First-principles data

When cubic lanthanum orthoferrite is calculated with rev-vdW-DF2, the computed bandgap energy is 0.0 eV.
We ran GGA-PBEsol on Ca4Au2Se [P21/m] and found that its enthalpy of formation is -0.8 eV per atom.
When NbRu3 [P63/mmc] is calculated with HISS+SOC, the density of electronic states g(E) within roughly 0.2 eV on either side of the Fermi level is 0.807 states/eV per atom.
We ran GGA-PBEsol on WRu [Pmma] and found that its enthalpy of formation is 0.1 eV per atom.
We ran rSCAN on Ba2LaSbO6 [R-3] (-1% biaxial strain in the (0001) plane) and found that its hole conductivity effective mass (directional harmonic mean) is 7.600 m_0, its E_strain is 2.315 meV atom⁻¹ and its avg. in-plane stress (+ = tension) is -2.125 GPa.
We ran DD-RSH-CAM on C22H12S4 [P-1] and found that its computed minimum vertical band gap is 3.175 eV.
We ran HSE06+D3(BJ) on Na2La2AsCl5 [I4/mmm] and found that its computed bandgap energy is 0.5 eV.
We ran GGA-PBEsol on Hf2ZrCo [Cmc21] ([100] axis strained uniaxially by -0.8%) and found that its cell volume per atom is 19 Å³ per atom.
We ran HSE06 hybrid DFT on zinc-blende CdSe [F-43m] (+1.5% uniaxial strain along [111]) and found that its average electron effective mass is 0.11 m_0. Experiment gives CdSe (F-43m) an electron mass of 0.119 m_e (film, doped, 10.5 nm, 4.2 K, cyclotron resonance).
When Fe3CoNi4 [C2/m] is calculated with r2SCAN meta-GGA, the density of electronic states g(E) within roughly 0.2 eV on either side of the Fermi level is 0.558 states/eV per atom, the spin polarisation of the electronic states near the Fermi level is -54.01 % and the maximum site-projected spin moment is 2.914 Bohr magnetons.
We ran evGW0@PBEsol on MgZn2O3 [P3m1] and found that its computed bandgap energy is 3.2 eV. In the lab, MgZn2O3 (alloy, P63mc) shows a band gap of 3.99 eV (film, optical transmission).
When V5CdC2 [Immm] is calculated with HSE06 hybrid DFT, the computed bandgap energy is 0.0 eV.
We ran r2SCAN meta-GGA on TaNb3As2Sb2 [Cm] and found that its density is 9.158 g/cm^3, its mean nearest-neighbour (NN) spacing is 2.663 Å, its lattice constant a is 12.49 Å, its b is 3.570 Å, its c-axis lattice parameter is 7.232 Å and its interaxial angle β in the conventional cell is 106.3 degrees.
We ran r2SCAN meta-GGA on BaZnCd6 [P4/mmm] (+2% biaxial strain in the (110) plane) and found that its strain perpendicular to the (110) plane is -2.267 %.
We ran rev-vdW-DF2 on Mo2SbTe3 [P-3m1] and found that its cell volume per atom is 24 Å³ per atom.
When full-Heusler HfCo2Sn is calculated with WC, the density of electronic states g(E) within roughly 0.4 eV on either side of the Fermi level is 0.528 states/eV per atom, the spin polarisation of the electronic states near the Fermi level is -12.39 % and the maximum site-projected spin moment is 1.000 Bohr magnetons.